Simulation summary

crystal; symmetry; method; atomic volume [Å^3/atom]; experiment
Na3Ca2PuO6; C2/m, monoclinic; r²SCAN; 13.7; -
Sc3Pd2Au2; C2/m, monoclinic; r²SCAN; 18.1; -
SrMgPtGe2; I-4m2, tetragonal; r²SCAN; 20.5; -
C4H12N6NiS2; P21/c, monoclinic; r2SCAN+rVV10; 9.1; volume 9.42 Å³/atom (150 K, diffraction)
La2In3Sn; Pmm2, orthorhombic; r²SCAN; 29.4; -
Cs3SrCd2Cl9; P-3m1; r2SCAN+rVV10; 30.6; -
europium hexaboride; Pm-3m, cubic; r²SCAN; 10.2; volume 10.51 Å³/atom (diffraction)
Y3Ir2; R-3c, rhombohedral; r²SCAN; 25.9; -